Q: What does r2SCAN meta-GGA give for hexagonal Bi2Tl [P6/mmm, no. 191]?
A: The density of states N(E) averaged over approximately E_F ± 0.2 eV is 0.462 states/eV per atom.

Q: What does PBE+D2 give for beta-Si3N4 (relaxed from P63) (remark: doubtful: it includes the strain energy of another functional's geometry)?
A: The ΔE relative to P31c is -7.38 meV atom⁻¹.

Q: What does GLLB-SC give for ZrTiO4 [Pmmm] (remark: doubtful)?
A: The effective mass of electrons is 1.40 m₀.

Task: estimate the optB88-vdW result for TaMoS3Se [P3m1].
Answer: V/N 20.0 Å3/atom

Task: estimate the DFT-LDA result for rhombohedral BiPbLi2Ca4 [R-3m, no. 166].
Answer: calculated band-gap energy 0.00 eV

Q: What does rigid-ion Morse (force field) give for orthorhombic Zr2CaSrO6 [Imm2, no. 44]?
A: The V/N is 13.6 Å3/atom.

Q: What does PET-MAD-S 1.6 (machine-learned potential) give for In2Ga3Sb5 [R3m]?
A: The V/N is 31.4 Å3/atom.

Task: estimate the r2SCAN+rVV10 result for Hf2S3Se [P3m1] (remark: doubtful: it includes the strain energy of another functional's geometry).
Answer: formation energy from the elements -1.56 eV per atom

Q: What does vdW-DF2 give for zinc-blende BiIn?
A: The V/N is 45.0 Å3/atom.
In experiments on BiIn (P4/nmm), the volume is 29.88 Å³/atom (diffraction).

Task: estimate the DFT (PBEsol) result for L12 PtFe3 [Pm-3m, no. 221] (under uniaxial strain of +2% in the [001] direction).
Answer: V/N 12.4 Å3/atom
Experimentally, unstrained PtFe3 (Pm-3m) has a volume of 12.97 Å³/atom (diffraction).

Q: What does MS2 give for Co3AlB [Pm-3m]?
A: The largest local spin magnetic moment μ_spin is 0.997 Bohr magnetons.

Task: estimate the SevenNet-l3i5 (machine-learned potential) result for monoclinic PbTeO3 [P21/m, no. 11].
Answer: lowest zone-center optical phonon frequency (negative if imaginary) -33.08 1/cm

Task: estimate the rVV10 result for monoclinic PtWTe4 [P2/m, no. 10].
Answer: bulk modulus 45 GPa

Task: estimate the DFT (PBEsol) result for orthorhombic SnSb [Pmna, no. 53].
Answer: V/N 27.6 Å3/atom
Experimentally, SnSb (Fm-3m) has a volume of 28.79 Å³/atom (diffraction).

Q: What does DFT (PBEsol) give for cubic V2Ni [Fm-3m, no. 225]?
A: The theoretical density is 6.363 g cm⁻³, the mean nearest-neighbour distance is 2.387 angstrom, the unit-cell edge length a is 5.514 angstrom and the average distance from the V site to its 4 nearest neighbors is 2.387 angstrom.

Q: What does r2SCAN meta-GGA give for gupeiite (Fe3Si) (remark: doubtful)?
A: The formation energy from the elements is -0.21 eV per atom.
Measurements on it find a formation enthalpy of -93.8 kJ/mol (298 K).